{"formula": "Ba₆SrPdSn₈O₂₄", "sg": "Pmm2", "xc": "r2SCANh", "ΔHf [eV/atom]": -2.27}
{"formula": "NaAgAl₂O₄", "sg": "P3̄m1", "xc": "r2SCAN+rVV10", "ΔHf [eV/atom]": -2.53}
{"formula": "Ca₂HfSiO₆", "sg": "P2₁/c", "xc": "DFT (r2SCAN)", "bulk modulus [GPa]": 204}
{"formula": "MgBe₄Se₂S₃", "sg": "C2", "xc": "r2SCAN+rVV10", "mean atomic volume [Å³/atom]": 16.8}
{"formula": "K3Zn2TaTe6", "sg": "I4/mcm", "xc": "r2SCAN+rVV10", "magnetic moment per atom [μB/atom]": 0.00}
{"formula": "Ag₁₄ZnSn(100)", "sg": "Amm2", "xc": "DFT (r2SCAN)", "r²SCAN adsorption energy of H₂O [eV]": -0.24, "r²SCAN adsorption energy of NH₃ [eV]": -0.46, "r2SCAN adsorption energy difference (H₂O minus NH₃) [eV]": 0.23}
{"formula": "Zn₁₅PdSn₈O₃₂", "sg": "C2/m", "xc": "HSEsol", "mean atomic volume [Å³/atom]": 11.4}
{"formula": "NaLiGa₂Te₄", "sg": "I4̄", "xc": "r2SCAN+rVV10", "magnetic moment per atom [μB/atom]": 0.00}
{"formula": "MnRu₂Ga₃", "sg": "P3̄m1", "xc": "DFT (r2SCAN)", "magnetic moment per atom [μB/atom]": 0.55}
{"formula": "SrTiN₂", "sg": "P4/nmm", "xc": "hybrid DFT (HSE06)", "calculated smallest valence-to-conduction band separation at the same k-point [eV]": 1.96, "experimental value": "band gap = 1.63 eV (polycrystal, optical absorption edge)"}
{"formula": "Ir16Ge19B", "sg": "P1", "xc": "DFT (r2SCAN)", "mass density [g cm⁻³]": 12.87, "energy above the lowest-energy combination of other phases [meV atom⁻¹]": 29, "energy of cohesion [eV/atom]": 5.71, "density of states at the Fermi level [per eV per atom]": 0.16}
{"formula": "CsTi24B24O8N8", "sg": "P-6m2", "xc": "r2SCAN+rVV10", "ΔHf [eV/atom]": -1.74}